DFT results

Within PBEsol, L12 YAl3 (space group Pm-3m) (remark: doubtful) is found to have an average v<sub>F</sub> of 7.874 10⁵ m/s.
Within PBE, PbLi<sub>2</sub> (space group Fm-3m, No. 225) is found to have an average v<sub>F</sub> of 6.436 10⁵ m/s.
Heusler SnCo<sub>2</sub>Ti was studied in PBEsol, where its average v<sub>F</sub> equals 2.750 10⁵ m/s and its largest on-site spin moment equals 0.996 μ_B. When it is measured, the ordered moment is 1.03 μB (for Co, Moment per Co).
Within PBEsol, CdMgTe<sub>2</sub> (space group R-3m, No. 166) is found to have an average v<sub>F</sub> of 4.143 10⁵ m/s.
BiIn (space group Pmmn, No. 59) ((001) plane strained biaxially by -3%, remaining dimensions unchanged) was studied in RPBE+D3 (remark: doubtful), where its average v<sub>F</sub> equals 10.57 10⁵ m/s.
rock-salt BiGd ((111) plane strained biaxially by +1.6%, remaining dimensions unchanged) was studied in LDA, where its average v<sub>F</sub> equals 7.001 10⁵ m/s and its largest on-site spin moment equals 7.054 μ_B.
Within PBEsol, AgMo (space group R-3m, No. 166) (remark: doubtful) is found to have an average v<sub>F</sub> of 5.735 10⁵ m/s.
Within PBE, TaZrN2 (space group P-6m2) (remark: doubtful) is found to have an average v<sub>F</sub> of 4.415 10⁵ m/s.
Within AM05, Co<sub>3</sub>Fe (space group Pm-3m, No. 221) (remark: doubtful) is found to have an average v<sub>F</sub> of 3.176 10⁵ m/s.
Sn<sub>2</sub>CGe (space group R3m, No. 160) was studied in LDA (remark: doubtful), where its average v<sub>F</sub> equals 4.586 10⁵ m/s.
AlAgCo (space group I4mm, No. 107) was studied in rev-vdW-DF2, where its average v<sub>F</sub> equals 4.549 10⁵ m/s.
Within PBE, InFeCo<sub>2</sub> (space group P4/mmm, No. 123) is found to have an average v<sub>F</sub> of 4.741 10⁵ m/s and a largest on-site spin moment of 2.800 μ_B.
B2 AgLi was studied in PBEsol (remark: doubtful), where its average v<sub>F</sub> equals 8.723 10⁵ m/s.
α-Ti (+0.5% uniaxial strain parallel to [1-100]) was studied in WC (remark: doubtful), where its average v<sub>F</sub> equals 2.501 10⁵ m/s.
NiCo<sub>2</sub>Ir (space group R-3m, No. 166) (using the FeCo<sub>2</sub>Ni cell parameters) was studied in PBE, where its average v<sub>F</sub> equals 2.874 10⁵ m/s, its spin polarisation in the vicinity of the Fermi level equals -27.47 %, its largest on-site spin moment equals 1.545 μ_B, its free-carrier plasma energy averaged over all directions equals 6.519 eV, its unscreened plasma energy in the basal plane equals 6.877 eV and its Drude plasma energy ħω_p along the c axis equals 5.738 eV.
Pb<sub>3</sub>Sr (space group Pm-3m, No. 221) (+3% biaxial strain parallel to (111)) was studied in PBEsol (remark: doubtful), where its average v<sub>F</sub> equals 5.194 10⁵ m/s.
ZrHfN<sub>2</sub> (space group P-6m2, No. 187) (+1.5% biaxial strain parallel to (10-10)) was studied in LDA (remark: doubtful), where its average v<sub>F</sub> equals 4.727 10⁵ m/s.
AuGaSe2 (space group P3m1) (at 1 GPa) was studied in PBE (remark: doubtful), where its average v<sub>F</sub> equals 3.055 10⁵ m/s.
LiIn2 (space group P-3m1) was studied in PBEsol+D3(BJ), where its average v<sub>F</sub> equals 9.649 10⁵ m/s.
Within WC, MnTe (space group P6<sub>3</sub>/mmc, No. 194) is found to have an average v<sub>F</sub> of 3.243 10⁵ m/s and a largest on-site spin moment of 3.745 μ_B. When it is measured, the ordered moment is 4.62 μB (for Mn, at 2 K, by neutron diffraction, on a single crystal).
Within r2SCAN, ZnCu<sub>2</sub>Ni (space group P4/mmm, No. 123) (remark: doubtful) is found to have an average v<sub>F</sub> of 6.575 10⁵ m/s.
Cd₂SbBr (space group P3m1) (on the lattice of Cd2AsBr) was studied in LAK (remark: doubtful), where its average v<sub>F</sub> equals 4.617 10⁵ m/s.
Within revTPSS, NiAs-type MoN (remark: doubtful) is found to have an average v<sub>F</sub> of 3.622 10⁵ m/s.
B11 AgTi (space group P4/nmm, No. 129) (+0.75% biaxial strain parallel to (001)) was studied in PBE (remark: doubtful), where its average v<sub>F</sub> equals 2.694 10⁵ m/s.
Bi (space group Pmma, No. 51) (relaxed from P2/m) was studied in PBE, where its average v<sub>F</sub> equals 15.77 10⁵ m/s.
Within LDA, GaCuS<sub>2</sub> (space group P3m1, No. 156) is found to have an average v<sub>F</sub> of 2.445 10⁵ m/s.
Within PBEsol, PdSb (space group F-43m, No. 216) (remark: doubtful) is found to have an average v<sub>F</sub> of 8.218 10⁵ m/s.
Within LDA, SnZnS<sub>2</sub> (space group P4mm, No. 99) is found to have an average v<sub>F</sub> of 4.725 10⁵ m/s, an elastic stiffness coefficient c<sub>11</sub> of -13.42 GPa, an elastic stiffness coefficient c<sub>12</sub> of 224.8 GPa, an elastic stiffness coefficient c<sub>13</sub> of 16.01 GPa, an elastic stiffness coefficient c<sub>33</sub> of 28.96 GPa and an elastic stiffness coefficient c<sub>44</sub> of 2.03 GPa.
TiHfGe2 (space group Cmmm) (at 5 GPa) was studied in PBE (remark: doubtful), where its average v<sub>F</sub> equals 3.904 10⁵ m/s.
CuCl<sub>2</sub> (space group P4/mmm, No. 123) was studied in r²SCAN+D3(BJ), where its average v<sub>F</sub> equals 4.786 10⁵ m/s.
bcc Au was studied in r2SCAN, where its average v<sub>F</sub> equals 14.64 10⁵ m/s, its elastic stiffness coefficient c<sub>11</sub> equals 144.2 GPa, its elastic stiffness coefficient c<sub>12</sub> equals 154.1 GPa and its elastic stiffness coefficient c<sub>44</sub> equals 54.86 GPa.
TaGe (space group P6<sub>3</sub>/mmc, No. 194) was studied in r2SCAN (remark: doubtful), where its average v<sub>F</sub> equals 3.892 10⁵ m/s.